Simulation summary

Ga$_2$Sr$_3$O$_6$ (I4/mmm, #139) by r2SCAN → max. principal κ$_L$ (300 K, BTE, r2SCAN) 6.21 W/m-K
AgZnGaS3 (P21) by r²SCAN+rVV10 → atomic volume 20.6 Å^3/atom
Cu$_2$SrO$_2$ (I4$_1$/amd, #141), temperature: 600, carriers: electrons, doping: 19 by AMSET, without screening, in r²SCAN+U with spin-orbit coupling → AMSET electron drift mobility at T = 600 K 4 cm² V⁻¹ s⁻¹, AMSET thermopower at n = 10¹⁹ cm⁻³ and T = 600 K -409 μV/K, AMSET-calculated power factor (PF) at 600 K, maximised over electron concentration 4.4 μW/(cm K²)
LuRb$_2$CsTe$_3$ (C2/m, #12) by HSEsol (remark: without LO-TO splitting) → highest Γ-point phonon frequency 175 1/cm
YScO3 (Pnma) by the Bethe-Salpeter equation for an X-ray absorption spectrum (on r²SCAN's bands) (remark: at one of O's 2 sites) → O K-edge XANES first-peak cross section (BSE) 1.90 Mb
Y$_4$BS$_3$ (Cmmm, #65) by PBEsol → ΔE$_f$ -1.73 eV per atom
LaCoSb2 (P4/nmm) by PBEsol → bulk modulus B 78 GPa
Hg$_3$GeO$_4$ (P1, #1) by HSE06, on the structure from r²SCAN+rVV10 → optical dielectric constant ε$_∞$ calculated with HSE06 4.80
Mn2SiO4 (R-3) by r2SCAN → ρ 3.57 g/cm^3, energy relative to the most stable decomposition products -20 meV/atom, cohesive energy 5.64 eV per atom [measured: Mn2SiO4 (Pnma): density = 4.05 g/cm³]
PtGeSe (Pca2$_1$, #29) by TASK → computed band gap 0.82 eV
CuLaOTe (P4/nmm, #129) by r2SCAN → computed band gap 1.48 eV [measured: band gap = 2.4 eV (powder, optical measurement)]
Co$_{21}$Nd$_5$B$_4$ (P6/mmm, #191) by r²SCAN+DMFT at 600 K with a fixed double counting, paramagnetic, with an assumed rate for phonons → ρ(T = 600 K) calculated within DMFT 90 μΩ cm